Simulation summary

compound & space group & case & theory & remark & enthalpy of formation [eV atom⁻¹] & experiment \\
\hline
V$_2$AlC MAX phase & P6$_3$/mmc, hexagonal & - & LDA & doubtful: it includes the strain energy of another functional's geometry & -0.56 & formation enthalpy = -188.3 kJ/mol (298 K, from measured equilibrium temperature) \\
Al$_3$B$_3$N$_4$Sb$_2$ & Amm2, orthorhombic & - & PBE+D3(BJ) & - & -0.10 & - \\
InGaSeTe$_2$ & R3m, rhombohedral & - & rVV10 & - & -0.23 & - \\
TaNbO$_5$ (tantalum niobium oxide) & C2/m, monoclinic & C2/m-ordered, unlike-pair fraction 100% & GGA-PBEsol & doubtful: it includes the strain energy of another functional's geometry & -2.69 & - \\
FeCo intermetallic & Imma, orthorhombic & - & GGA-PBE & - & -0.04 & - \\
LiCaF$_3$ (lithium calcium fluoride) & Pm-3m, cubic & - & LDA & - & -3.65 & - \\
Sr$_5$Re$_5$Si$_6$ (strontium rhenium silicide) & Cm, monoclinic & - & GGA-PBE & doubtful: it includes the strain energy of another functional's geometry & 0.16 & - \\
LaYTe$_6$ (lanthanum yttrium telluride) & Amm2, orthorhombic & - & LDA & - & -1.04 & - \\